Calculated properties

compound & symmetry & case & theory & mean atomic volume [Å³ per atom] & observed \\
\hline
Hg1 Se4 Si1 Tl2 & I4̄2m, #121 & - & r2SCAN & 28 & - \\
TmGaAl & P-62m & no spin & r2SCAN & 20 & - \\
Ti₂O₃ (titanium(III) oxide) & Fddd, #70 & NM calculation & r2SCAN & 11 & Ti2O3 (R-3c): volume 10.44 Å³/atom (diffraction) \\
Ca1 Co1 La1 Nb1 O6 & Pc, #7 & - & r2SCAN & 12 & - \\